DFT results

| Formula | Symmetry | Case | Functional | Result | measured |
|---|---|---|---|---|---|
| V3C2 | Fddd, #70 | - | r2SCAN meta-GGA | enthalpy of formation -0.59 eV/atom | - |
| Sr2RhO5 | Pna2_1, #33 | - | HSE06 hybrid DFT | computed bandgap energy 1.61 eV | - |
| LaHfTaO6 | P2_1/m, #11 | - | r²SCAN+rVV10 | enthalpy of formation -3.63 eV/atom | - |
| Pt8ReO4(PO4)(SO4)6 | P-4, #81 | - | HSE06 hybrid DFT | computed band-gap energy (incl. SOC) 1.90 eV | - |
| CuAl2Sn2P5 | P3m1 | - | r²SCAN+rVV10 | computed bandgap energy 0.00 eV | - |
| CsTaSeS2 | Cmc2_1, #36 | - | r²SCAN+rVV10 | net magnetization 0.00 μB/atom | - |
| PaNiAg4 | Pmmn, #59 | - | r2SCAN meta-GGA | mass density 11.13 g/cm^3; formation energy with respect to competing phases 38 meV/atom; E_coh per atom 3.82 eV/atom; N(E_F) 0.50 per eV per atom | - |
| Ag3AuTe2 | I4_132, #214 | - | HSE06 with spin-orbit coupling | computed bandgap energy 0.52 eV | band gap 0.58 eV (cubic petzite, powder, 300 K, UV-Vis-NIR diffuse reflectance) |
| rutile molybdenum dioxide | P4_2/mnm, #136 | - | HSE06 hybrid DFT | net magnetization 0.00 μB/atom | - |
| yttrium borate (YBO3) | R-3c, #167 | - | r²SCAN+rVV10 | mass density 4.16 g/cm^3; formation energy with respect to competing phases 41 meV/atom; E_coh per atom 7.23 eV/atom | - |
| La2BiS5 | P-1, #2 | - | r²SCAN+rVV10 | V/N 24.9 A^3/atom | - |
| CaAg2S2 | I41/amd | - | HSE06 hybrid DFT | computed bandgap energy 2.65 eV | - |
| Nb4V3Mn11 | P-3m1 | (20-21) surface | r2SCAN meta-GGA | E_surf 2.17 J/m2 | - |
| LiCa2NiN2 | P4_2/mnm, #136 | - | r2SCAN meta-GGA | K_0 83 GPa | - |
| Zr3Cu5 | C2/c | compare: mixture | BEEF-vdW | E_f (BEEF-vdW) -0.142 eV/atom; BEEF-vdW ensemble standard deviation of the formation energy 0.045 eV/atom; spread of ΔE = E − E(competing-phase mixture) 2 meV/atom; fraction of ensemble samples in which its formation from the competing phases is energetically favourable 0.00 % | - |
| Cs3FeI5F | Pc, #7 | - | r²SCAN+U | enthalpy of formation -1.47 eV/atom | - |